formula	space group	functional	remark	result	measured
cubic TaTc	Pm-3m, No. 221	r2SCAN	-	incompressibility 274 GPa	-
tetragonal SrNdCrO4	I4mm, No. 107	r2SCAN+U	4f moments left out	energy difference ΔE = E(AFM) − E(FM) with both states in the same structure -87.7 meV per magnetic atom; shift in FM stabilisation energy relative to antiparallel order for each 1% of volume expansion 3.74 meV per magnetic atom; FM/AFM ratio of local magnetic moment magnitudes 1.01; volume change on going from antiparallel to parallel spin order 0.40 %; relative decrease in the AFM stabilization energy for a 1% volume expansion 4.3 %; energy difference EFM − E_AFM at the same geometry 88 meV per magnetic atom	-
tetragonal GdMg2Cu3	P4/mmm, No. 123	r2SCAN	-	formation energy per atom -0.05 eV atom⁻¹	-
Ca4VO5	R-3m	r2SCAN+U	-	theoretical density 3.76 g cm⁻³; formation energy ΔEcp relative to the most competing phases 18 meV/atom	-
LiPtH3	Pm-3m	PBEsol	-	magnetization M 0.00 μ_B/atom	-
Cr2NbWO8	Cm	r2SCAN	-	largest atom-resolved magnetic moment 2.34 μ_B; saturation magnetisation μ_0M_s 0.00 T; magnetic energy difference ΔE = E_other − EFM (lowest-energy other order) -7 meV per magnetic atom	-
orthorhombic NaPN2	Pna21, No. 33	r2SCAN	-	formation energy per atom -0.79 eV atom⁻¹	-
monoclinic La2ReO6	P21/c, No. 14	r2SCAN	-	current spin polarization along the optimal direction 0.0 %; largest altermagnetic band splitting 0.00 eV; average altermagnetic spin splitting 0.000 eV; energy gain of the most stable altermagnetic configuration over the lowest non-altermagnetic one -3.9 meV per magnetic atom	-
monoclinic Rb2CoO3	C2/m, No. 12	r2SCAN	-	formation energy per atom -1.45 eV atom⁻¹	-
monoclinic SrHf2O4F2	C2/c, No. 15	r2SCAN	-	calculated band-gap energy 4.80 eV	-
tetragonal MnGaAlTe4	I-4, No. 82	r2SCAN	-	theoretical density 4.94 g cm⁻³; formation energy ΔEcp relative to the most competing phases 13 meV/atom; cohesive energy of the solid 3.19 eV atom⁻¹	-
AgCuS	P213	r2SCAN	-	V/N 16.8 Å^3/atom	AgCuS (Pmc21): volume = 17.63 Å³/atom (120 K, diffraction)
tetragonal LuCo4B4	P42/nmc, No. 137	PBE	-	V/N 9.5 Å^3/atom	-
Li4Ti3O8	C2	HSE06	-	calculated band-gap energy 4.56 eV	-
cubic CaGd2	Fd-3m, No. 227	PBE	-	V/N 36.9 Å^3/atom	-
Ba5Bi2O9(O2)	Amm2	r2SCAN	-	magnetization M 0.00 μ_B/atom	-
α-BaCu2S2	-	r2SCAN	-	magnetization M 0.00 μ_B/atom	-
CdI2-type GeI2	-	HSE06	-	calculated lowest direct bandgap 2.59 eV	band gap = 2.59 eV (optical measurement)
ZrNI	P21/m	r2SCAN+D3	-	formation energy per atom -1.64 eV atom⁻¹	-
monoclinic CsLu2BiO6	C2/m, No. 12	HSE06	-	calculated lowest direct bandgap 3.65 eV	-
triclinic KBS2O8	P1, No. 1	HSE06	-	calculated lowest direct bandgap 8.46 eV	-
MgBeH4	C2221	HSE06	-	V/N 10.6 Å^3/atom	-
tetragonal Na3Tl5S8	P422, No. 89	r2SCAN	-	V/N 24.2 Å^3/atom	-
CuCr2O4	I41/amd	r2SCAN+U	-	current spin polarization along the optimal direction 0.0 %; largest altermagnetic band splitting 0.00 eV; average altermagnetic spin splitting 0.000 eV; energy gain of the most stable altermagnetic configuration over the lowest non-altermagnetic one -77.0 meV per magnetic atom	-